Simulation summary

## Mg₂VO₃ in Ibam
r2SCAN+U results
bulk modulus: 173 GPa

## Ag₄PtSe₃ in P6₃/mmc
r2SCAN+rVV10 results
magnetic moment: 0.00 μB per atom

## Li₂Fe₃O₅ in C2/m
r2SCAN+U results
magnetic moment: 0.00 μB per atom

## Cs₄Ag₂TaVS₈ in F222
HSE results
theoretical least direct gap: 2.72 eV
density: 3.85 g/cm³
energy above competing phases: 1 meV/atom

## titania in P2₁/c
HSE results
theoretical least direct gap: 3.92 eV
measured: TiO2 (anatase, I41/amd): smallest direct gap 3.5 eV

## Zn7Fe22O40 in Cm
r2SCAN+U results
bulk modulus: 172 GPa

## Sr₄TaP in P2₁/m
r²SCAN results
remark: the magnetic order is undecided
largest atomic moment: 0.06 μB
magnetisation: 0.00 T
size of the spin polarisation at Fermi level: 10 %

## MnRhSi in Pnma
r²SCAN results
formation energy: -0.72 eV per atom

## Bi2MnHfS6 in P21/c
PET-OMat, harmonic, on a structure that the potential relaxed and DFT didn't results
lowest optical phonon at Γ (negative if imaginary) by a learned potential: 8 cm⁻¹
highest phonon at Γ without the LO shift by a learned potential: 337 cm⁻¹
lowest phonon among the waves that double the cell (negative if imaginary) by a learned potential: -20 cm⁻¹
most imaginary phonon (negative, or 0 if there is none) by a learned potential: -20 cm⁻¹
top of the phonon spectrum by a learned potential: 338 cm⁻¹

## lithium gallium sulfide in Pna2₁
r2SCANh results
magnetic moment: 0.00 μB per atom

## trimanganese silicide in Pm3̄n
r²SCAN results
density: 6.28 g/cm³
energy above competing phases: 111 meV/atom
cohesive energy: 3.76 eV/atom
states at Fermi level: 0.64 per eV per atom
measured: Mn3Si (cubic, Fm-3m): density 6.6 g/cm³ (theoretical density)

## ZrTiVMn₃ in P3̄m1, (112̄1) facet
r²SCAN results
surface energy: 2.12 J/m²

## Cu3ScO3 in Pccm
r²SCAN results
volume: 13.6 Å³ per atom

## HgCd₄Te₅ in R3m
HSE06+D3 results
magnetic moment: 0.00 μB per atom

## Heusler Co2FeGe in Fm-3m
r²SCAN results
magnetic moment: 1.50 μB per atom
measured: saturation moment per atom 1.425 μB (full-Heusler)

## Sr2Pb2HoCu3O8 in P4/mmm
r²SCAN results
spin polarisation of a current along its best direction: 0.00 %
largest altermagnetic splitting: 0.00 eV
mean altermagnetic splitting: 0.000 eV

## Cs₂Au₂Hg in I4/mmm
HSE results
theoretical band gap: 0.93 eV

## PdGaAlO₅ in Pnnm
r²SCAN results
volume: 12.3 Å³ per atom

## post-aragonite SrCO3 in Pmmn
r²SCAN results
formation energy: -2.37 eV per atom
measured: SrCO3 (Pnma): formation enthalpy -290 kcal/mol (298 K)

## Pb2TiO6 in Pbcn
r2SCAN+rVV10 results
density: 8.33 g/cm³
energy above competing phases: 20 meV/atom
cohesive energy: 4.93 eV/atom

## Ba₂SnGeO₆ in Fm3̄m
r²SCAN results
magnetic moment: 0.00 μB per atom

## Cu₃Ir₄O₁₂ in Im3̄
r2SCAN+U results
formation energy: -0.87 eV per atom

## Li2Pd in Fm-3m
r²SCAN results
magnetic moment: 0.00 μB per atom

## iron disilicide in P4/mmm
r²SCAN results
remark: the magnetic order is undecided
largest atomic moment: 0.18 μB
magnetisation: 0.05 T
size of the spin polarisation at Fermi level: 73 %
lead of parallel spins over the best other order: 0.0 meV per magnetic atom